First-principles data

When Hf2Ti2C3N (space group R-3m) is calculated with PET-OMAD-S (machine-learned potential), the second-order elastic constant C44 is 189.8 GPa.
When the (001) surface of beta-MoB (space group Cmcm) (4.6 Å film) is calculated with r2SCAN meta-GGA, the calculated bandgap is 0.00 eV. When bulk MoB (β, Cmcm) is measured, the band gap is 0 eV (metallic, no gap).
We ran r2SCAN meta-GGA on a (11-20) slab of HfTaC2 (space group R-3m) (4.8 Å thin film) and found that its work function Φ is 3.76 eV.
When LaSn2Pb (space group P4/mmm) is calculated with DFT (PBE), the volume per atom is 28.9 Å^3/atom.
We ran DFT (PBEsol) on the (001) surface of Fe4Co (space group C2/c) (8.8 Å film) (remark: doubtful) and found that its work function Φ is 4.60 eV.
We ran SevenNet-0 (machine-learned potential) on a (001) slab of LiAlO2 (space group P4_12_12) (6.3 Å thin film) and found that its surface formation energy is 1.53 J/m^2.
We ran vdW-DF-cx on a neutral Ir vacancy in IrO2 (space group P42/mnm) (24-atom cell) and found that its average DOS within approximately ±0.4 eV of the Fermi level is 0.545 states/eV per atom.
When a (101) slab of Bi2O2Se (space group I4/mmm) (7.4 Å thin film) is calculated with PBE+D3(BJ), the E_vac − E_VBM is 4.75 eV. Experimentally, Bi2O2Se (I4/mmm) has an ionisation energy of 5.1 eV (n-type, valence band level).
When a Se dopant on a S site (site 5 of 6) in MgZn2S3 (space group P3m1) (1/24 substitution) is calculated with DFT (PBEsol), the cell length a is 3.855 Å, the unit cell dimension c is 19.02 Å, the mean distance between the dopant and its 4 nearest neighbours is 2.464 Å and the relative change in volume per atom is 0.617 %.
When a neutral Sn vacancy (site 1 of 2) in ordered Sn0.75Si0.25O2 (space group Cmmm) (relative to the pure elements, supercell of 24 atoms) is calculated with DFT (PBEsol), the formation energy E_f is 10.78 eV.
We ran DFT-LDA on Na3OBr (space group Pm-3m) and found that its calculated largest eigenvalue gap in the neighborhood of the Fermi level is 1.739 eV and its calculated HOMO-LUMO gap is 1.739 eV.
When the (110) surface of MgTe (space group F-43m) (20.7 Å film) is calculated with SevenNet-l3i5+D3(BJ) (machine-learned potential), the surface formation energy is 0.45 J/m^2.
When a S dopant on a C site (site 3 of 3) in Hf3Nb2C5 (space group C2/m) (1/15 substitution) is calculated with DFT (PBEsol) (remark: doubtful: it relaxed to a cell whose proportions differ from the given one's by over 8%), the substitution energy E_sub is -0.33 eV.
We ran PET-OMat-S (machine-learned potential) on L12 Fe3Ge and found that its volume per atom is 12.0 Å^3/atom. In experiments on Fe3Ge (P63/mmc), the volume is 12.21 Å³/atom (diffraction).
We ran DFT (PBEsol) on a (110) slab of tetragonal GdC2 (13.0 Å thin film) (remark: not the ground state) and found that its average DOS within approximately ±0.2 eV of the Fermi level is 0.347 states/eV per atom, its spin polarisation near the Fermi level is -30.26 % and its largest atomic spin magnetic moment is 6.745 Bohr magnetons.
We ran DFT-LDA on diamond cubic Si (space group Fd-3m) and found that its compression modulus is 93 GPa. Measurements on it find a bulk modulus of 97.88 GPa (diamond).
We ran DFT (PBEsol) on a (11-20) slab of Sn2SiGe3 (space group P3m1) (6.3 Å thick hydrogen-passivated film) and found that its surface formation energy with respect to the bulk and H2 molecules is 0.291 J/m^2.
We ran DFT-LDA on Al3P2As (space group Imm2) and found that its lowest ω_opt(Γ) (< 0 if imaginary) is 107.0 cm⁻¹ and its average ε∞ is 8.699.
We ran DFT (PBEsol) on a (11-20) slab of NiAs-type SnCu (space group P6_3/mmc) (4.1 Å thin film) and found that its surface formation energy is 0.96 J/m^2.
When Al4Sb3Bi (space group Pmm2) is calculated with r2SCAN meta-GGA, the volume per atom is 30.2 Å^3/atom.
When a (11-20) slab of B2AsSb (space group P3m1) (7.1 Å thin film) is calculated with HSEsol, the E_vac − E_CBM is 4.01 eV.
We ran vdW-DF-cx on a (100) slab of ordered In2S2.5Se0.5 (space group C2) (14.6 Å thin film) and found that its E_vac − E_VBM is 5.92 eV.
When a (11-20) slab of CdZnSeTe (space group R3m) (4.4 Å thin film) is calculated with HSE06@PBE, the E_vac − E_CBM is 3.31 eV.
When the (110) surface of Li2AuSn (space group F-43m) (9.1 Å film) is calculated with PBE+D3, the average DOS within approximately ±0.2 eV of the Fermi level is 0.338 states/eV per atom.
When Si substituting for N in Ga4P3N (space group P-43m) (1 in 4) is calculated with DFT (PBEsol) (remark: doubtful), the average DOS within approximately ±0.4 eV of the Fermi level is 0.137 states/eV per atom.
When a neutral Te vacancy (next to 3 Sb and 3 Te) in GeSb2Te4 (space group R-3m) (relative to the pure elements, supercell of 28 atoms) is calculated with r²SCAN+SOC (remark: doubtful: it includes the strain energy of another functional's geometry), the formation energy E_f is 0.20 eV.
When a (0001) slab of Ba3GaN3 (space group P6_3/m) (8.5 Å thin film) is calculated with DFT (PBEsol), the E_vac − E_VBM is 2.96 eV.
We ran PBE+U on ordered ZnSe0.5Te0.5 (space group P-4m2) and found that its calculated largest eigenvalue gap in the neighborhood of the Fermi level is 1.087 eV and its calculated HOMO-LUMO gap is 1.087 eV. In the lab, ZnSe0.5Te0.5 (alloy, F-43m) shows a band gap of 2.3 eV.
We ran DFT-LDA on a (0001) slab of Mn3Sn (space group P6_3/mmc) (4.3 Å thin film) and found that its magnetic moment per atom is 2.62 μ_B/atom.
We ran LAK on a (11-20) slab of h-MgO (space group P6_3/mmc) (5.2 Å thin film) (remark: doubtful: it includes the strain energy of another functional's geometry) and found that its surface formation energy is 1.38 J/m^2. In the lab, MgO (Fm-3m) shows a mean surface energy of 1 J/m² (298 K, in vacuum or inert gas).
We ran PBEsol+D3 on a (0001) slab of α-quartz SiO2 (space group P3_221) (9.1 Å thin film) and found that its E_vac − E_CBM is 4.63 eV. In the lab, SiO2 (phase not stated) shows an electron affinity of 0.9 eV.
We ran r2SCAN meta-GGA on a (110)-oriented slab of MgAg2La (thickness ≈ 10 Å, indices referred to the ordered cell, Y substituted for the outermost La) and found that its work function Φ is 3.21 eV.